- F3Mg3N [Pm-3m, no. 221], +2.4% biaxial strain in the (111) plane, other dimensions held: PBEsol theoretical band gap 3.32 eV
- wurtzite TeZn, +1.6% uniaxial strain along [0001]: LDA theoretical band gap 1.28 eV [measured: TeZn (P63mc): band gap = 2.3 eV (nanostructure, micro-photoluminescence of single nanowires at room temperature)]
- ZrPtGe [F-43m], at 3 GPa: SCAN theoretical band gap 1.51 eV
- InP: LDA theoretical band gap 0.59 eV [measured: band gap = 1.35 eV (cubic (-43m))]